Mg3InSb3 (C2221) was studied in DFT (r2SCAN), where its volume equals 31.2 Å3/atom.
InTi<sub>2</sub>B (P6<sub>3</sub>/mmc) was studied in DFT (PBE), where its volume equals 16.4 Å3/atom.
Li2B (Cmcm) was studied in DFT (r2SCAN), where its volume equals 13.6 Å3/atom.
Within DFT (r2SCAN), AlSiP<sub>4</sub> (P2<sub>1</sub>/c) is found to have a volume of 16.5 Å3/atom.
Within DFT (PBEsol), OsMgLu<sub>2</sub> (P4/mmm) is found to have a volume of 22.0 Å3/atom.
NaBaCoH6 (F-43m) was studied in DFT (r2SCAN), where its volume equals 12.1 Å3/atom.
Within DFT (r2SCAN), HfScN<sub>2</sub> (R-3m) is found to have a volume of 11.5 Å3/atom.
Within DFT (r2SCAN), GaZn<sub>2</sub>Cu<sub>5</sub> (I4/mmm) is found to have a volume of 12.3 Å3/atom.
Within r2SCAN+rVV10, In<sub>2</sub>HgSe<sub>2</sub> (P-3m1) is found to have a volume of 30.2 Å3/atom.
Within r2SCAN+rVV10, cesium bismuth bromide (Cs<sub>3</sub>Bi<sub>2</sub>Br<sub>9</sub>) (P-3m1) is found to have a volume of 37.8 Å3/atom. As measured, it has a volume of 38.79 Å³/atom (diffraction).
Pb<sub>2</sub>K<sub>2</sub>S<sub>3</sub> (C2/c) was studied in DFT (r2SCAN), where its volume equals 33.7 Å3/atom.
Within DFT (r2SCAN), Zn<sub>2</sub>Ba<sub>3</sub>As<sub>4</sub> (C2/m) is found to have a volume of 28.1 Å3/atom. Experimentally, it has a volume of 28.08 Å³/atom (296 K, diffraction).